Computed values

β-quartz O2Si, -1.5% uniaxial strain along [1-100] by PET-OMAD-S (machine-learned potential) → cell volume per atom 13.8 A^3/atom; vs experiment: unstrained O2Si (P6222): volume 13.23 Å³/atom (diffraction)